First-principles data

| Compound | Space group | Theory | Remark | Heat of formation [eV/atom] | experiment |
|---|---|---|---|---|---|
| monoclinic Bi2 Ge2 Te5 | Cm, No. 8 | DFT (LDA) | doubtful: it includes the strain energy of another functional's geometry | -0.1 | Bi2 Ge2 Te5 (P-3m1): formation enthalpy = -210 kJ/mol (powder, 298 K, EMF of concentration cells) |
| cubic sodium tetrathioantimonate | I-43m, No. 217 | rSCAN | - | -0.9 | - |
| tetragonal gallium monophosphide | I-4m2, No. 119 | MS2 | - | 0.1 | GaP (sphalerite, F-43m): formation enthalpy = -24.4 kcal/mol (298 K, dissociation pressure) |
| trigonal C1 Ge3 | P3m1, No. 156 | PET-MAD-S 1.6 (machine-learned potential) | - | 0.6 | - |
| tetragonal lutetium orthotantalate | I-4m2, No. 119 | DFT-PBEsol | - | -3.3 | - |
| EuSrSeTe | R3m | DFT-PBE | - | -1.9 | - |
| trigonal Ga1 In2 P3 | P3m1, No. 156 | DFT-PBEsol | - | -0.2 | - |
| chalcopyrite AgGaS2 | I-42d | DFT-PBE | - | -0.5 | formation enthalpy = -302.8 kJ/mol (298 K, EMF) |